| compound | symmetry | system | functional | remark | result | experiment |
|---|---|---|---|---|---|---|
| tetragonal Sc₅Co₄Sb | P4/mmm, #123 | - | vdW-DF-cx | doubtful: it includes the strain energy of another functional's geometry | formation enthalpy -0.42 eV atom⁻¹ | - |
| trigonal AlGeP | P3m1, #156 | - | HSE06+BSE | - | median optical transition energy E_med 4.245 eV | - |
| rhombohedral Mg₄ZnS₅ | R3m, #160 | ε_[112̄0] = -1.5%, uniaxial | HSE | - | computed electronic band gap 3.87 eV | - |
| tetragonal TiNi₆Ga | P4/mmm, #123 | strained +5.4% in shear between [100] and [001] | r²SCAN | - | electronic density of states near the Fermi level (within about 0.2 eV) 0.751 states/eV per atom; ΔE vs. the undeformed cell 14.18 meV/atom; shear component of the stress tensor 7.519 GPa | - |
| Cd6S5Se | R3m | - | Stillinger-Weber (force field) | - | volume 25.3 A^3/atom | - |
| CoPt3Ni4 | Imm2 | +1% biaxial strain in the (100) plane | GGA-PBEsol | - | longest Pt–neighbour distance in the first coordination sphere 2.714 Å; out-of-plane strain normal to (100) -1.284 % | - |
| CaSe2 | C2/c | - | LDA+SOC | - | computed minimum direct energy gap 0.302 eV | - |
| tetragonal Cu₃Bi | I4/mmm, #139 | constrained to the Ni₃Bi lattice | GGA-PBEsol | - | electronic density of states near the Fermi level (within about 0.2 eV) 0.324 states/eV per atom; mean Fermi velocity ⟨vF⟩ 9.057 10⁵ m/s | - |
| V6IrCo | I4/mmm | - | PBEsol+DMFT | - | largest local d moment surviving at long times in the paramagnet 0.461 μ_B; max. instantaneous d moment 1.871 μ_B; quasiparticle mass enhancement factor m*/mb 1.383 | - |
| Mg8SeTe7 | Fmm2 | - | MACE-MPA-0 (machine-learned potential) | - | shear modulus (VRH average) 12.76 GPa; E_VRH 34.43 GPa; ν (Hill average) 0.348; isotropic aggregate VP 3.878 km/s; polycrystalline shear wave velocity 1.870 km/s; θD^el 194.8 K | - |
| VSe | P63/mmc | - | GGA-PBEsol | not the ground state | volume 16.6 A^3/atom | volume 16.59 Å³/atom (diffraction) |
| tetragonal MnRu₄Pb₃ | I4/mmm, #139 | biaxially strained by +0.8% in the (001) plane | GGA-PBEsol | - | magnetic moment 0.00 μB per atom | - |
| rhombohedral RbLaS₂ | R3̄m, #166 | constrained to the RbLaSe₂ lattice | WC | - | computed minimum direct energy gap 2.939 eV | - |
| hexagonal Ti₄NiGaN₂ | P6̄m2, #187 | uniaxially strained by -1.5% along [11̄00], zero transverse strain | r²SCAN | - | average nearest-neighbor distance ⟨dNN⟩ 2.211 Å; minimum first-shell distance around Ga 2.754 Å; longest Ga–neighbour distance in the first coordination sphere 2.973 Å | - |
| trigonal thulium oxide selenide (Tm₂O₂Se) | P3̄m1, #164 | - | HSE | - | magnetic moment 0.80 μB per atom | - |
| monoclinic C₇Si₅ | Pm, #6 | - | GFN1-xTB (tight binding) | - | volume 10.1 A^3/atom | - |
| tetragonal Ni₉SbSn₂ | P4/mmm, #123 | - | MACE-MPA-0 (machine-learned potential) | - | formation enthalpy -0.18 eV atom⁻¹ | - |
| MgLi2SiSe4 | I-42m | - | LDA | - | computed minimum direct energy gap 2.285 eV | - |
| tetragonal Sn₄PbSe₅ | I4/m, #87 | ε_[100] = +1.2%, uniaxial | r²SCAN | - | volume 28.0 A^3/atom | - |
| trigonal Ga₂TeSe | P3̄m1, #164 | at a pressure of 2 GPa | HSE06+D3 | - | volume 26.0 A^3/atom | - |
| monoclinic AsNS₂F₆ | C2/m, #12 | at a pressure of 2 GPa | GLLB-SC | - | computed minimum direct energy gap 3.837 eV | - |
| hexagonal close-packed nickel | - | ε_[0001] = +1.5%, uniaxial | MEAM (force field) | - | volume 11.0 A^3/atom | unstrained Ni (Fm-3m): volume 10.94 Å³/atom (293 K, diffraction) |
| Ba2FeNbO6 | Fm-3m | - | MACE-MPA-0 (machine-learned potential) | - | bulk modulus K 145 GPa | - |
| Ta3VAu2 | P1 | - | HSE | - | formation enthalpy -0.07 eV atom⁻¹ | - |